With DFT-PBEsol, we obtain for tetragonal W₂Ag₄CuNi (space group P4/nmm) a V/N of 14.8 Å³/atom.
Calculations on RuGaH6 (space group R-3) with DFT (r2SCAN) yield a net magnetic moment μ of 0.12 Bohr magnetons per atom.
Calculations on AgNCO (space group Cm) with r2SCAN+rVV10 yield a hole eff. mass (directional harmonic avg.) of 1.575 m_0.
Calculations on tetragonal Co₅Mo₃ (space group P4/mmm) with DFT-PBEsol (remark: not the ground state; doubtful: the run may have ended in a false, metastable or unconverged electronic or spin state) yield a density of electronic states g(E) within roughly 0.2 eV on either side of the Fermi level of 1.101 states/eV per atom, a spin polarisation near the Fermi level of 9.54 % and a largest on-site spin moment of 1.274 Bohr magnetons.
With DFT-PBEsol, we obtain for tetragonal Y₃CoO (space group P4/mbm) a density of electronic states g(E) within roughly 0.2 eV on either side of the Fermi level of 0.840 states/eV per atom, a Voigt–Reuss–Hill shear modulus of 43.92 GPa, an isotropic Young's modulus in the Voigt–Reuss–Hill (VRH) scheme of 114.3 GPa, an elastic stiffness constant C11 of 152.0 GPa, an elastic stiffness constant C12 of 59.68 GPa and an elastic stiffness constant C13 of 67.90 GPa.
Calculations on trigonal ZrSe₂O₆ (space group P3̄m1) with DD-RSH-CAM yield a theoretical direct band gap of 6.877 eV.
With PBEsol+DMFT, we obtain for rhombohedral W₂HfVN₄ (space group R3m) a largest long-lived d-shell local moment in the paramagnetic state of 0.500 Bohr magnetons, an instantaneous d-shell moment (maximum over sites) of 1.768 Bohr magnetons and a quasiparticle mass renormalisation of 1.351.
With hybrid DFT (HSE06), we obtain for hexagonal LuAuSi (space group P6̄m2) a theoretical VBM–CBM gap of 0.00 eV.
Calculations on trigonal CaSrSc₄O₈ (space group P3̄1m) with SCAN+rVV10 yield an electron effective mass of 0.47 m_0.
Calculations on rhombohedral CoIn₂SiO₆ (space group R3) with CHGNet 0.3.0 (machine-learned potential) yield a lowest Γ-point phonon frequency excluding acoustic modes (imaginary reported as negative) of 100.7 cm⁻¹.
With DFT (r2SCAN), we obtain for rhombohedral Ga₅N₂PSb₂ (space group R3m) (under 5 GPa pressure) a V/N of 18.5 Å³/atom.
Calculations on NaCl-type YSe (uniaxial strain ∥ [001]: +0.8%) with LAK yield a V/N of 24.9 Å³/atom. In experiments on unstrained YSe (Fm-3m), the volume is 23.19 Å³/atom (diffraction).
With DFT (r2SCAN), we obtain for tetragonal La₂IrO₅ (space group I4/m) an E_f of -2.68 eV/atom.
Calculations on rhombohedral Hf₄SiC₅ (space group R3m) with rev-vdW-DF2 yield an E_f of 0.20 eV/atom.
Calculations on K2MgCl2I2 (space group I4/mmm) (at 1.5 GPa) with DFT-PBEsol yield a Voigt–Reuss–Hill shear modulus of 11.83 GPa, an isotropic Young's modulus in the Voigt–Reuss–Hill (VRH) scheme of 31.03 GPa, an elastic stiffness constant C11 of 53.91 GPa, an elastic stiffness constant C12 of 20.33 GPa and an elastic stiffness constant C13 of 13.38 GPa.
With rev-vdW-DF2, we obtain for trigonal RhSBr (space group P3m1) an elastic stiffness constant C33 of 31.73 GPa, an elastic stiffness constant C44 of 8.50 GPa and a polycrystalline Poisson's ratio ν (Hill average) of 0.287.
With MACE-MPA-0 (machine-learned potential), we obtain for trigonal CuCdZn₂O₄ (space group P3m1) a V/N of 13.3 Å³/atom.
With hybrid DFT (HSE06), we obtain for Mg2InAl2 (space group P2/m) (remark: without LO-TO splitting) a highest optical phonon frequency at Γ of 349 cm⁻¹.
Calculations on M-type GdTaO₄ (space group C2/c) with SevenNet-0 (machine-learned potential) yield a V/N of 13.0 Å³/atom. When GdTaO4 (P2/c) is measured, the volume is 12.61 Å³/atom (diffraction).
With PBEsol+DMFT, we obtain for rhombohedral MnIr₃O₈ (space group R3̄m) a largest long-lived d-shell local moment in the paramagnetic state of 3.118 Bohr magnetons and an instantaneous d-shell moment (maximum over sites) of 3.302 Bohr magnetons.
Calculations on tetragonal Ba₅Hf₄O₁₃ (space group I4/mmm) (uniaxial strain ∥ [001]: -1%) with DFT (r2SCAN) yield a strain energy per atom of 1.282 meV atom⁻¹ and a σ (uniaxial, tension positive) of -2.514 GPa.
With DFT-PBEsol, we obtain for tetragonal K₃FeO₄ (space group I4/mmm) a largest on-site spin moment of 2.893 Bohr magnetons.
With BEEF-vdW, we obtain for M'-type LuTaO₄ a theoretical VBM–CBM gap of 4.16 eV.
With DFT-PBEsol, we obtain for monoclinic Rb₂GeBr₃Cl₂I (space group Cm) (Cm chemical order, 60% hetero-pairs) a median of the optical transition energies of 6.527 eV.
With DFT (r2SCAN), we obtain for tetragonal V₃Cr₅ (space group P4/mmm) ((110) biaxial strain, ε = -1%) a density of electronic states g(E) within roughly 0.2 eV on either side of the Fermi level of 0.599 states/eV per atom and a ⟨σ∥⟩ (tension positive) of -3.763 GPa.
Calculations on PtAgF6 (space group R-3) with DFT (r2SCAN) yield a cell parameter a of 5.066 Å, a c of 14.68 Å, a crystallographic density Dx of 6.365 g/cc, an average nearest-neighbour interatomic distance of 1.977 Å, a minimum first-shell distance around F of 1.935 Å and a maximum first-shell bond length around fluorine of 1.935 Å.
With hybrid DFT (HSE06), we obtain for tetragonal Ba₄CaO₅ (space group I4/m) a crystallographic density Dx of 5.651 g/cc, an average nearest-neighbour interatomic distance of 2.566 Å, a cell parameter a of 8.521 Å, a c of 5.419 Å and an average nearest-neighbor distance at the 6-coordinate Ca site of 2.548 Å.
Calculations on trigonal PbCa₂CuSi₂O₈ (space group P3̄m1) with LDA+U yield a density of electronic states g(E) within roughly 0.4 eV on either side of the Fermi level of 0.174 states/eV per atom, a spin polarisation near the Fermi level of -100 % and a largest on-site spin moment of 0.688 Bohr magnetons.
With hybrid DFT (HSE06), we obtain for RbPH (space group P1) a theoretical VBM–CBM gap of 2.70 eV.
Calculations on trigonal MgCo₂F₆ (space group P3̄1m) with CHGNet 0.3.0 (machine-learned potential) (remark: doubtful: it relaxed to a cell whose proportions differ from the given one's by over 8%; without LO-TO splitting) yield a highest optical phonon frequency at Γ of 363 cm⁻¹.
With TM, we obtain for orthorhombic Sc₅In₃ (space group Cmmm) (remark: doubtful: it includes the strain energy of another functional's geometry) an E_f of -0.39 eV/atom.
With DFT (LDA), we obtain for cubic Y₂MnS₄ (space group Fd3̄m) (uniaxial strain ∥ [001]: +3%) a net magnetic moment μ of 0.71 Bohr magnetons per atom.